| Crystal | Symmetry | Case | Theory | Remark | Result | lab value |
|---|---|---|---|---|---|---|
| CuAgBr2 | P-4m2 | - | PET-MAD-S 1.6+D3(BJ) (machine-learned potential) | - | maximum zone-centre vibrational frequency of the computational cell 167.7 1/cm | - |
| Zr3GeO8 | I-42m, No. 121 | - | DFT (PBEsol) | - | lattice parameter along the a axis 4.999 angstrom; unit cell dimension c 10.43 angstrom | a = 5.005, c = 10.452 Å (diffraction) |
| ordered Ga0.25Al0.75As0.25Sb0.75 | R3m, No. 160 | - | PET-OMat-S (machine-learned potential) | - | ΔEf -0.20 eV atom⁻¹ | - |
| ordered Zr0.5Ti0.5H2 | C2/m, No. 12 | substitutional Hf on the Zr site, 1/4 substitution | PET-MAD-S 1.6 (machine-learned potential) | doubtful | energy of substitution 0.20 eV | - |
| PtAgCu3 | R3m, No. 160 | - | SevenNet-0 (machine-learned potential) | - | atomic volume 14.2 Å3/atom | - |
| KMgNiO6I | P312 | - | DFT (r2SCAN) | - | atomic volume 15.0 Å3/atom | - |
| Mg3GaAlO6 | R3m, No. 160 | substitutional N on the O site (site 4 of 6), 1/24 substitution | hybrid DFT (HSE06) | doubtful | calculated widest band gap in the vicinity of the Fermi level 2.737 eV | - |
| W3Ge2Si4 | Fmm2 | (010) surface, 6.9 Å film | DFT (LDA) | doubtful: it includes the strain energy of another functional's geometry | E_surf 2.23 J m-2 | - |
| ordered Mg0.25Cd0.5Zn0.25Te0.25S0.75 | P1, No. 1 | - | DFT (PBEsol) | - | calculated energy gap 1.34 eV | - |
| ordered Sn1.5Si5.5C | Cm, No. 8 | - | DFT (PBEsol) | - | atomic volume 19.3 Å3/atom | - |
| ScTaPt2Ga2 | Pmc2_1, No. 26 | neutral Ga on the Sc site, 24-atom host supercell | DFT (r2SCAN) | - | DOS within ~0.4 eV of EF 0.556 states/eV per atom | - |
| NbWS4 | - | 2D sheet | DFT (PBEsol) | - | work function 5.92 eV | - |
| ZrMoN2 | P-6m2, No. 187 | (11-20) surface plane, 7.3 Å thick film | PET-OMAD-S (machine-learned potential) | - | E_surf 2.32 J m-2 | - |
| InAlNSb | P3m1, No. 156 | (11-20) surface plane, 3.9 Å thick film | DFT (PBEsol) | - | VBM depth below vacuum 5.15 eV | - |
| In2GaAsSb2 | Imm2 | (010) surface, 6.7 Å film | MACE-MPA-0 (machine-learned potential) | - | E_surf 0.39 J m-2 | - |
| rocksalt cesium chloride | - | - | DFT (PBEsol) | - | ΔEf -2.01 eV atom⁻¹ | CsCl (Pm-3m): formation enthalpy = -442.8 kJ/mol, or -2.295 eV/atom (298 K) |
| ordered W0.5Mo0.5SSe | Pm, No. 6 | 2D sheet, N = 2 layers | PBE0@PBE | doubtful | electron affinity 2.89 eV | - |
| ordered In0.25Ga0.75As0.75Sb0.25 | Cm, No. 8 | (010) surface plane, 6.3 Å thick film | WC | doubtful: it includes the strain energy of another functional's geometry | E_surf 0.59 J m-2 | - |
| hexagonal manganese antimonide | - | (10-10) surface plane, 14.2 Å thick film | DFT (PBE) | - | DOS within ~0.2 eV of EF 0.581 states/eV per atom; spin polarization near the Fermi level 7.48 %; largest single-site spin moment (m_max) 3.422 Bohr magnetons | - |
| ε-FeSi-type nickel monosilicide | - | (001) surface plane, 4.5 Å thick film | DFT (PBE) | - | DOS within ~0.2 eV of EF 0.417 states/eV per atom | - |
| Au3In | Pmmn, No. 59 | (100) surface plane, 4.7 Å thick film | PET-OMAD-S (machine-learned potential) | - | E_surf 0.78 J m-2 | - |
| LaRu2P2 | I4/mmm | (101) surface, 11.4 Å film | PW91 | - | calculated energy gap 0.00 eV | bulk LaRu2P2 (I4/mmm): band gap = 0 eV (a metal, no gap) |
| ordered Zn0.25Cd0.75S | P-43m, No. 215 | neutral S-site vacancy, vs. pure elements, 32 atoms/cell | MACE-MPA-0 (machine-learned potential) | - | formation energy 2.55 eV | - |
| cesium hexabromoplatinate | - | (110) surface slab, approximately 8 Å thick, indexed in the unit cell of the ordered structure | TPSS | - | electron affinity 4.64 eV | - |
| cinnabar mercury telluride | - | - | PBE+rVV10L | - | calculated energy gap 0.44 eV | HgTe (F-43m): band gap = 0 eV (a semimetal, at an unstated temperature) |
| silver oxide | P4_2/nnm, No. 134 | substitutional Pt on the Ag site, (001)-oriented, in-plane biaxial strain of -0.8%, 1 of 16 sites doped | DFT (PBEsol) | - | lattice parameter along the a axis 4.685 angstrom; unit cell dimension c 4.718 angstrom; average distance from the impurity site to the 2 nearest atoms 1.961 angstrom; relative variation of the volume per atom -2.782 % | - |
| TiPtSi2 | - | (010) surface slab, approximately 9 Å thick, indexed in the unit cell of the ordered structure | DFT (PBEsol) | - | DOS within ~0.2 eV of EF 0.586 states/eV per atom | - |
| Re3MoO12 | Cmmm, No. 65 | - | DFT (LDA) | - | DOS within ~0.4 eV of EF 0.194 states/eV per atom | - |
| Ga3AlPSb3 | Cm | Ge substituting for Ga (next to 2 P and 2 Sb), 8.33% Ge | DFT (PBE) | - | calculated occupied-unoccupied gap 0.000 eV | - |
| L12 Fe3Ni | - | (111) surface plane, 6.0 Å thick film | PET-OMat-S (machine-learned potential) | - | E_surf 2.22 J m-2 | - |
| FePd | R-3m | - | EAM (force field) | - | lowest zone-center optical phonon frequency (negative if imaginary) 106.4 1/cm | - |
| hafnium silicate | I4_1/amd, No. 141 | (110) surface plane, 7.0 Å thick film | HSE06@PBE | - | calculated energy gap 5.96 eV | bulk HfSiO4 (amorphous): band gap = 6.0 eV |